DFT results

Task: estimate the r2SCAN meta-GGA result for a 2D form of ordered W0.75Mo0.25S1.75Te0.25 (remark: doubtful).
Answer: CBM depth below vacuum 3.74 eV

Task: estimate the r²SCAN+rVV10 result for Li2ZnNb2O7 (lithium zinc niobium oxide) in I4/mmm, #139.
Answer: effective mass of electrons 0.77 m_0

Q: What does MACE-MPA-0 (machine-learned potential) give for MnRu3 intermetallic in Pmmm, #47?
A: The minimum optical phonon frequency ω_min at the Γ point (imaginary modes negative) is 104.8 cm-1.

As measured, InN (P63mc) has a Vickers hardness of 11.2 GPa and a Debye temperature of 660 K (calorimetric, fit over narrow temperature range, heat capacity Debye fit).
Task: estimate the DFT (PBEsol) result for InN in F-43m.
Answer: empirical Vickers hardness estimate 7.972 GPa, polycrystalline longitudinal sound velocity 5.454 km s⁻¹, transverse sound velocity vt of the polycrystalline aggregate 2.759 km s⁻¹ and θD from the mean sound velocity 369.9 K

Task: estimate the PET-MAD-S 1.6 (machine-learned potential) result for marcasite iron disulfide in Pnnm, #58 (-1% equibiaxial strain in (001)).
Answer: E_strain 3.126 meV atom⁻¹ and mean biaxial stress (tension positive) -3.761 GPa

Task: estimate the DFT (PBEsol) result for MoVTe4 in P-6m2 (+1.5% biaxial strain in the (0001) plane).
Answer: density of electronic states g(E) within roughly 0.2 eV on either side of the Fermi level 0.260 states/eV per atom, spin polarisation of the electronic states near the Fermi level -42.67 % and maximum atom-resolved spin moment 1.023 μ_B

Task: estimate the DFT-LDA result for a 2D form of ZrSnSe4 (zirconium tin selenide).
Answer: work function 5.98 eV

Task: estimate the DFT (PBE) result for InGa3Al2N6 (indium gallium aluminum nitride) in Cm, #8 (+1% biaxial strain in (001), no Poisson relaxation).
Answer: mean nearest-neighbour (NN) spacing 1.957 Å, shortest center-to-vertex distance in the In coordination polyhedron 2.115 Å and longest In bond length in the first coordination shell 2.167 Å

Task: estimate the GFN1-xTB (tight binding) result for Mo3SnS8 (molybdenum tin sulfide) in Imm2, #44.
Answer: density of electronic states g(E) within roughly 0.4 eV on either side of the Fermi level 0.197 states/eV per atom

Q: What does DFT (PBE) give for FeCoNi2B4 (iron cobalt nickel boride) in Pmm2, #25 (+4.5% [100]/[010] shear strain)?
A: The mean nearest-neighbour (NN) spacing is 1.952 Å, the shortest center-to-vertex distance in the Fe coordination polyhedron is 2.077 Å and the longest Fe bond length in the first coordination shell is 2.191 Å.

Q: What does DFT (PBEsol) give for MnPd in R-3m (remark: not the ground state)?
A: The net magnetic moment μ is 2.10 Bohr magnetons per atom.

Q: What does DFT (PBE) give for LaYNb2O8 (lanthanum yttrium niobium oxide) in C2, #5 (+3.38% [001]/[010] shear strain)?
A: The E_strain is 1.432 meV atom⁻¹ and the shearing stress is 1.013 GPa.

Task: estimate the DFT (PBEsol) result for InBN2 in Cm, #8.
Answer: density of electronic states g(E) within roughly 0.2 eV on either side of the Fermi level 0.031 states/eV per atom

Task: estimate the PBE+U result for Rb3VF8 (rubidium vanadium fluoride) in P63mc, #186.
Answer: length of lattice vector a 8.577 Å and c-axis lattice parameter 6.698 Å

Task: estimate the DFT-LDA result for SnSi2O6 in C2, #5 (-2% uniaxial strain parallel to [100]).
Answer: E_strain 0.693 meV atom⁻¹ and uniaxial stress (tension positive) -0.621 GPa

Q: What does GW (G0W0@LDA) give for ordered In0.5Al0.5Sb in P3m1, #156 (+5.4% [11-20]/[0001] shear strain)?
A: The calculated minimum vertical band gap is 0.696 eV.

Task: estimate the PBE+D3(BJ) result for MoReS4 (molybdenum rhenium sulfide) in P-3m1, #164 (under an applied pressure of 4 GPa).
Answer: volumetric change -5.710 %

Task: estimate the DFT (PBE) result for ordered Ta0.5Nb0.5Ru in P4/mmm, #123 (-3.6% equibiaxial strain in (001)).
Answer: out-of-plane strain normal to (001) 4.248 %

Experimentally, YAsO4 (I41/a) has a bulk modulus of 149 GPa (powder, 295 K, synchrotron XRD in a diamond-anvil cell).
Task: estimate the DFT (PBEsol) result for scheelite-type yttrium arsenate in I41/a, #88.
Answer: bulk modulus B 156 GPa

Q: What does PET-MAD-S 1.6+D3(BJ) (machine-learned potential) give for In2TeSe in R3m?
A: The elastic stiffness c44 is 9.34 GPa and the Poisson's ratio from the Hill-averaged bulk and shear moduli is 0.273.

Task: estimate the DFT (PBEsol) result for WHfCGe in R3m, #160.
Answer: density of electronic states g(E) within roughly 0.2 eV on either side of the Fermi level 0.382 states/eV per atom and average Fermi velocity 4.325 10⁵ m/s

Experimentally, unstrained Ni2La3B2N3 (I4/mmm) has a volume of 14.38 Å³/atom (diffraction).
Q: What does DFT (PBEsol) give for Ni2La3B2N3 in I4/mmm, #139 (-1.2% equibiaxial strain in (001))?
A: The V/N is 13.5 A^3/atom.

Q: What does PBE0@PBE give for TlCsP2S6 in Imm2, #44 (+2.4% biaxial strain in (100), no Poisson relaxation)?
A: The calculated electronic band gap is 3.58 eV.

Task: estimate the DFT (PBEsol) result for Ru2NiCu intermetallic in R3m, #160.
Answer: density 10.88 g/cm^3, mean nearest-neighbour (NN) spacing 2.530 Å, length of lattice vector a 2.623 Å, c-axis lattice parameter 24.93 Å and average Ru-site bond length (12 nearest neighbors) 2.609 Å

Q: What does HSE06 hybrid DFT give for GeSi2 in Cm, #8 (under an applied pressure of 4 GPa)?
A: The calculated electronic band gap is 0.92 eV.

Task: estimate the PW91 result for TiGe2 (titanium digermanide) in I4/mmm, #139.
Answer: density of electronic states g(E) within roughly 0.2 eV on either side of the Fermi level 0.911 states/eV per atom and average Fermi velocity 4.217 10⁵ m/s

Q: What does DFT-LDA give for Pb2TiSnO6 (lead titanium tin oxide) in P4mm, #99?
A: The calculated electronic band gap is 1.65 eV.

Q: What does DFT (PBEsol) give for RuCo5 intermetallic in Amm2, #38 (-3% equibiaxial strain in (100))?
A: The length of lattice vector a is 4.064 Å, the b-axis lattice constant is 2.433 Å, the c-axis lattice parameter is 12.57 Å, the density is 10.57 g/cm^3, the mean nearest-neighbour (NN) spacing is 2.383 Å and the shortest center-to-vertex distance in the Co coordination polyhedron is 2.339 Å.

Q: What does DFT (PBEsol) give for BaBi3 intermetallic in Pm-3m, #221?
A: The V/N is 32.4 A^3/atom.

Task: estimate the PET-MAD-S 1.6 (machine-learned potential) result for Mo3NbC2N2 in P3m1, #156 (+2.4% equibiaxial strain in (0001)).
Answer: E_strain 18.59 meV atom⁻¹ and mean biaxial stress (tension positive) 11.53 GPa

Task: estimate the DFT (PBE) result for ordered Ba0.5Sr0.5HfO3 in I-42m, #121 (-1% equibiaxial strain in (110)).
Answer: length of lattice vector a 5.856 Å, c-axis lattice parameter 8.316 Å, density 7.897 g/cm^3, mean nearest-neighbour (NN) spacing 2.211 Å, shortest center-to-vertex distance in the Hf coordination polyhedron 2.076 Å and longest Hf bond length in the first coordination shell 2.112 Å

Task: estimate the DFT (PBEsol) result for Al3AsBi2 in P3m1, #156 (lattice fixed to that of Al3AsSb2).
Answer: calculated electronic band gap 0.00 eV